First-principles data

We ran AM05 on Ti2VSi3 [Amm2] (-1% equibiaxial strain in (010)) and found that its volume is 13 Å³/atom. When BaRh2Sn [P63/mmc] is calculated with LDA+SOC, the volume is 24 Å³/atom. When Sn3GeO8 [Pmmm] (-1% biaxial strain in the (010) plane) is calculated with rigid-ion Morse (force field), the volume is 11 Å³/atom. When Sn2GeSeTe2 [P3m1] (-1% equibiaxial strain in (0001)) is calculated with HSE06 hybrid DFT, the volume is 29 Å³/atom. We ran HSE06 hybrid DFT on Sn3PtS7Te [R3m] (+3% strain applied along the [0001] axis) and found that its volume is 25 Å³/atom. When V9Nb4 [R-3m] is calculated with r2SCAN meta-GGA, the volume is 15 Å³/atom. When V6MoFe [Cmmm] is calculated with DFT (PBEsol), the volume is 13 Å³/atom. Measurements on unstrained Ni3Fe (Pm-3m) find a volume of 11.14 Å³/atom (diffraction). We ran DFT (PBEsol) on L12 Ni3Fe (+4.5% equibiaxial strain in (111)) and found that its volume is 11 Å³/atom. We ran SevenNet-0 (machine-learned potential) on TiMo5Ge2 [P-4m2] (at 8 GPa) and found that its volume is 15 Å³/atom. In experiments on SnO2 (P42/mnm), the volume is 11.91 Å³/atom (diffraction). When SnO2 [C2/m] is calculated with MACE-MPA-0 (machine-learned potential), the volume is 13 Å³/atom. When TaPCl [Cm] (+1% equibiaxial strain in (001)) is calculated with r2SCAN+D3(BJ), the volume is 19 Å³/atom. When HfZr7Si8 [Cm] is calculated with PET-OMAD-S (machine-learned potential), the volume is 17 Å³/atom. When InNiF6 [R-3] (collinear AFM, moments changing sign from one (10-11) plane to the next) is calculated with DFT (PBEsol), the volume is 13 Å³/atom. When MnFe4Co4Ni [P4mm] is calculated with DFT (PBEsol), the volume is 11 Å³/atom. We ran PET-OMat-S (machine-learned potential) on Rb2MoWCl12 [R-3m] (+1.5% equibiaxial strain in (0001)) and found that its volume is 32 Å³/atom. We ran DFT (PBEsol) on In3Al2GaN5As [Cm] (-0.5% strain applied along the [010] axis) and found that its volume is 15 Å³/atom. We ran PET-OMat-S (machine-learned potential) on AuAgSn4 [Fd-3m] and found that its volume is 26 Å³/atom. As measured, SiO2 (P3221) has a volume of 12.55 Å³/atom (diffraction). When SiO2 [Imma] is calculated with HSE06 hybrid DFT, the volume is 11 Å³/atom. When EuCu2Ga2 [P4/nmm] is calculated with HSE12, the volume is 19 Å³/atom. When EuCo4P3 [P4/mmm] (-2% equibiaxial strain in (001)) is calculated with r2SCAN meta-GGA, the volume is 13 Å³/atom. We ran MACE-MPA-0 (machine-learned potential) on SrAuGa6 [P4/mmm] and found that its volume is 21 Å³/atom. When ScIn2SiS2 [C2/c] (P = 2 GPa) is calculated with r2SCAN meta-GGA, the volume is 21 Å³/atom. When Sr4NbSb3O14 [Cm] (-1% equibiaxial strain in (001)) is calculated with DFT (PBEsol), the volume is 14 Å³/atom. We ran DFT (PBEsol) on LaRuSbO6 [P312] and found that its volume is 14 Å³/atom.